Calculated properties

## RbBe4As3 [P4/mmm]
GW (G0W0 from HSE06) results
computed lowest direct bandgap: 1.708 eV

## fluorite-type SrCl2 [Fm-3m], -0.8% uniaxial strain along [110]
DFT (LDA) results
computed bandgap: 4.89 eV
observed: unstrained SrCl2 (Fm-3m): band gap = 7.5 eV (Cl K and L2)

## ordered Zn$_{0.25}$Hg$_{0.75}$S [No. 38]
DFT-r2SCAN results
mean atomic volume: 25.5 Å³ per atom

## ordered Cd$_{0.5}$Zn$_{0.5}$Ag [No. 12]
PET-OMat-S (machine-learned potential) results
remark: doubtful: it relaxed to a cell whose proportions differ from the given one's by over 8%
mean atomic volume: 17.9 Å³ per atom

## CuZnHgBTe$_4$ [No. 82]
DFT-r2SCAN results
lowest Γ-point phonon frequency excluding acoustic modes (imaginary reported as negative): 38.31 cm^-1

## LaTi$_2$Zn [No. 99]
PET-OMat-S (machine-learned potential) results
Hill-averaged shear modulus G$_H$: 25.45 GPa
polycrystalline Young's modulus (Hill): 67.59 GPa
C$_{11}$: 87.35 GPa
C$_{12}$: 44.72 GPa
C$_{13}$: 58.67 GPa
C$_{33}$: 95.19 GPa

## SnPb$_4$S$_2$Te$_3$ [No. 8]
DFT-r2SCAN results
mean atomic volume: 31.4 Å³ per atom

## Li$_4$SrSb$_2$ [No. 166]
r2SCANh results
computed bandgap: 1.40 eV

## ordered Cd$_{0.5}$Hg$_{0.25}$Zn$_{0.25}$Se [No. 8], biaxial ε$_∥$ = -1.6%, (001) plane
DFT-HSE06 results
mean atomic volume: 27.2 Å³ per atom

## Mg$_2$V$_2$O$_7$ [No. 12]
DFT-r2SCAN results
computed bandgap: 2.86 eV

## Heusler TiCo$_2$Ge, in the TiCo$_2$Si lattice
WC results
DOS near E$_F$ (about ±0.2 eV): 0.424 states/eV per atom
Fermi velocity averaged over the Fermi surface: 2.524 10⁵ m/s
spin polarization near the Fermi level: 20.10 %
maximum local spin moment: 0.988 Bohr magnetons

## Na2YScSeS3 [Pm]
DFT-r2SCAN results
computed lowest direct bandgap: 2.139 eV

## SrSnP$_2$O$_8$ [No. 12]
G0W0+BSE results
E$_b$ (lowest direct exciton): 1.216 eV
BSE refractive index at 589 nm: 1.656

## NbSe$_3$S$_8$ [No. 5]
r2SCAN+D3(BJ) results
mean atomic volume: 22.1 Å³ per atom

## ordered Sn$_{0.5}$Ge$_{0.5}$ [No. 156]
SCAN results
DOS near E$_F$ (about ±0.2 eV): 0.140 states/eV per atom

## CdI2-type VI$_2$ [No. 164], under uniaxial strain of +1.5% in the [1$\bar{1}$00] direction
r2SCAN+rVV10 results
maximum local spin moment: 2.816 Bohr magnetons
strain energy: 1.224 meV/atom
uniaxial normal stress (compression negative): 0.820 GPa